* stannite-type Cu2CdSiTe4, (110)-plane biaxial strain: +2%: SevenNet-l3i5+D3(BJ) (machine-learned potential) (remark: without LO-TO splitting) maximum zone-center phonon frequency (no LO-TO splitting) 344 cm^-1
* indium gallium selenide InGaSe2 (No. 156): rVV10 (remark: without LO-TO splitting) maximum zone-center phonon frequency (no LO-TO splitting) 249 cm^-1
* Mo4Cu3Pt intermetallic (No. 42): SevenNet-l3i5 (machine-learned potential) (remark: without LO-TO splitting) maximum zone-center phonon frequency (no LO-TO splitting) 232 cm^-1
* Fe8Al intermetallic (No. 139): r2SCAN (remark: without LO-TO splitting) maximum zone-center phonon frequency (no LO-TO splitting) 327 cm^-1
* NaBaAgSnS4 (No. 82): PBEsol (remark: without LO-TO splitting) maximum zone-center phonon frequency (no LO-TO splitting) 342 cm^-1
* zinc-blende BeS (F-43m), -1% biaxial strain in the (110) plane: HSE06 (remark: without LO-TO splitting) maximum zone-center phonon frequency (no LO-TO splitting) 598 cm^-1
* defect chalcopyrite MnGa2Se4, (001)-plane biaxial strain: -3.6%: r2SCAN (remark: without LO-TO splitting) maximum zone-center phonon frequency (no LO-TO splitting) 258 cm^-1; vs observed: unstrained MnGa2Se4 (I-4): highest zone-centre phonon 255.3 cm⁻¹ (single crystal, 295 K, polarised Raman)
* Ga7As6Sb (R3m): PET-OMAD-S+D3(BJ) (machine-learned potential) (remark: without LO-TO splitting) maximum zone-center phonon frequency (no LO-TO splitting) 273 cm^-1
* sodium bismuth selenide Na3BiSe4 (No. 65): r2SCAN (remark: doubtful: it relaxed to a cell whose proportions differ from the given one's by over 8%; without LO-TO splitting) maximum zone-center phonon frequency (no LO-TO splitting) 196 cm^-1
* Ti2Ni intermetallic (No. 140), with the lattice vectors of Hf2Ni: PET-OMat-S (machine-learned potential) (remark: without LO-TO splitting) maximum zone-center phonon frequency (no LO-TO splitting) 199 cm^-1
* KMgPCl6 (No. 149): PBEsol (remark: without LO-TO splitting) maximum zone-center phonon frequency (no LO-TO splitting) 371 cm^-1
* Na2CaCl4 (C2/m): MACE-MPA-0 (machine-learned potential) (remark: without LO-TO splitting) maximum zone-center phonon frequency (no LO-TO splitting) 243 cm^-1
* Al3NbO7 (Cmcm): r2SCAN (remark: without LO-TO splitting) maximum zone-center phonon frequency (no LO-TO splitting) 1115 cm^-1
* orthorhombic HgO, +3.38% [100]/[001] shear strain: r2SCAN+D3(BJ) (remark: without LO-TO splitting) maximum zone-center phonon frequency (no LO-TO splitting) 593 cm^-1
* Zr2InC (R-3m): MACE-MPA-0 (machine-learned potential) (remark: without LO-TO splitting) maximum zone-center phonon frequency (no LO-TO splitting) 479 cm^-1
* Ga4NAs3 (No. 38): GFN1-xTB (tight binding) (remark: without LO-TO splitting) maximum zone-center phonon frequency (no LO-TO splitting) 320 cm^-1
* MgLaCoAl2 intermetallic (No. 123): SevenNet-l3i5 (machine-learned potential) (remark: without LO-TO splitting) maximum zone-center phonon frequency (no LO-TO splitting) 483 cm^-1
* Rb2Li2TeSe (No. 74): PBEsol (remark: without LO-TO splitting) maximum zone-center phonon frequency (no LO-TO splitting) 340 cm^-1
* TiPd2Cd intermetallic (No. 123): PBEsol (remark: without LO-TO splitting) maximum zone-center phonon frequency (no LO-TO splitting) 226 cm^-1
* WMoSi2C4 (P3m1): SevenNet-0 (machine-learned potential) (remark: without LO-TO splitting) maximum zone-center phonon frequency (no LO-TO splitting) 823 cm^-1
* zinc selenide ZnSe (No. 160): Stillinger-Weber (force field) (remark: without LO-TO splitting) maximum zone-center phonon frequency (no LO-TO splitting) 338 cm^-1; vs observed: ZnSe (zinc blende, F-43m): highest zone-centre phonon 205 cm⁻¹ (powder, 300 K, Raman scattering)
* tantalum hafnium molybdenum phosphide Ta2HfMoP4 (No. 25): PBEsol (remark: without LO-TO splitting) maximum zone-center phonon frequency (no LO-TO splitting) 391 cm^-1
* ZrIr2Zn intermetallic (No. 123), (110)-plane biaxial strain: -1.5%: HSE12s (remark: without LO-TO splitting) maximum zone-center phonon frequency (no LO-TO splitting) 237 cm^-1
* niobium sulfide NbS2 (No. 160), with the lattice vectors of NbSe2: r2SCAN+D3(BJ) (remark: without LO-TO splitting) maximum zone-center phonon frequency (no LO-TO splitting) 375 cm^-1; vs observed: unstrained NbS2 (3-layer polytype, R3m): highest zone-centre phonon 450 cm⁻¹ (Raman spectroscopy)